First-principles data

- Pt2NiAgCo8 [P2/m]: HISS computed Eg 0.00 eV
- TlNa₂PSe₄ [I4̄2m]: HSE computed Eg 2.83 eV
- Pb2GeSe4 [P21/m]: TASK computed Eg 1.59 eV; vs measured: Pb2GeSe4 (I-43d): band gap = 1.42 eV (optical)
- RhZnTe [F4̄3m], -1.2% biaxial strain in the (110) plane: r²SCAN computed Eg 0.00 eV
- CrRh2Ni9 [P4/mmm]: HSE computed Eg 0.00 eV
- C₁₆H₁₂N₂O₈PtS₄ [P1̄]: r²SCAN+D3(BJ) computed Eg 1.16 eV
- Mo₆NbTi [P4/mmm], +3% shear strain between [110] and [001]: DFT-LDA computed Eg 0.00 eV
- HfPbO₃ [Amm2]: HSE computed Eg 3.71 eV; vs measured: HfPbO3 (perovskite, Pbam): band gap = 3.4 eV (optical measurement)
- BiCa₈AsTe₄Br₂ [C222]: r²SCAN computed Eg 1.05 eV
- Al₄NiFeRu₂ [P4mm]: HSE computed Eg 0.00 eV
- ordered Hf₀.₅Ti₀.₅S₂ [P3̄m1]: HISS+SOC computed Eg 1.25 eV
- zeta′-SnAu₅, -4.5% biaxial strain in the (11-20) plane, other dimensions held: GGA-PBEsol computed Eg 0.00 eV; vs measured: unstrained SnAu5 (R32): band gap = 0 eV (a metal, no gap)
- BaRbP [F4̄3m], on the lattice of KBaP: RS-DDH computed Eg 1.87 eV
- Mg₂Ge [P6̄2m]: optB88-vdW computed Eg 0.00 eV; vs measured: Mg2Ge (antifluorite, Fm-3m): band gap = 0.54 eV (298 K)
- Bi₂Sr₃Se₄Te₂ [R3̄m], on the lattice of Sr3Bi2S4Te2: DD-RSH-CAM+SOC computed Eg 0.33 eV
- Ru₃TiBa₄O₁₂ [R3̄m]: DFT-LDA computed Eg 0.00 eV
- Ca₃GeSe₄ [P4/mmm]: HSE computed Eg 1.43 eV
- InScCS [P2/m], +1.5% uniaxial strain along [001]: LAK computed Eg 0.00 eV
- CsF [Fm-3m], on the lattice of TlF: GGA-PBEsol computed Eg 4.99 eV; vs measured: unstrained CsF (NaCl structure, Fm-3m): band gap = 9.8 eV
- Mo₃NbSe₅Te₃ [P3m1]: HSE06+D3(BJ) computed Eg 0.00 eV
- AuCu [Pm-3m], on the lattice of PdCu: rSCAN computed Eg 0.00 eV
- Heusler AlCo₂Ti: r²SCAN+SOC computed Eg 0.00 eV
- Ir2Co3AgNi2Al8 [Amm2], on the lattice of Ir2AgPt3Ni2Al8: r²SCAN computed Eg 0.00 eV
- SnIn₂MgAs₄ [Aem2]: HSE computed Eg 0.68 eV